First-principles data

gadolinium gallium garnet (Gd3Ga5O12) was studied in r2SCAN+D4, where its computed E_g^dir equals 4.10 eV. In the lab, Gd3Ga5O12 (Ia-3d) shows a band gap of 5.7 eV (garnet, 298 K). Within r2SCAN, BaSrTi2O6 (Fm-3m) is found to have a computed E_g^dir of 2.18 eV. In experiments on BaSrTi2O6 (alloy, Pm-3m), the smallest direct gap is 3.96 eV (film, optical transmittance). pyrite-type PtAs2 (on the r2SCAN structure) was studied in mTASK, where its computed E_g^dir equals 1.25 eV. Ba3Bi2TeO9 (P-3c1) was studied in SCAN, where its computed E_g^dir equals 2.69 eV. stannite Cu2CdSnSe4 (I-42m) was studied in HSEsol, where its computed E_g^dir equals 0.65 eV. In experiments on Cu2CdSnSe4 (I-42m), the band gap is 0.98 eV. Zn3P2S8 (P-4n2) (on the r2SCAN structure) was studied in G0W0@r2SCAN, plus r2SCAN's shift by spin-orbit coupling, where its computed E_g^dir equals 4.12 eV. When Zn3P2S8 (P-4n2) is measured, the band gap is 3.12 eV (optical). Within HSE06 with spin-orbit coupling, Cs3As (P6_3cm) (on the r2SCAN+rVV10 structure) is found to have a computed E_g^dir of 0.69 eV. Within r2SCAN, antifluorite K2Se (Fm-3m) is found to have a computed E_g^dir of 2.68 eV. cubic double perovskite Ba2MgWO6 was studied in r2SCAN0, where its computed E_g^dir equals 5.55 eV. LiNO3 (R-3c) was studied in HSEsol, where its computed E_g^dir equals 5.68 eV. Mn5Si3O12 (Ia-3d) was studied in r2SCANh, where its computed E_g^dir equals 2.09 eV. Within HSE06+D3, α-BiB3O6 (C2) is found to have a computed E_g^dir of 5.94 eV.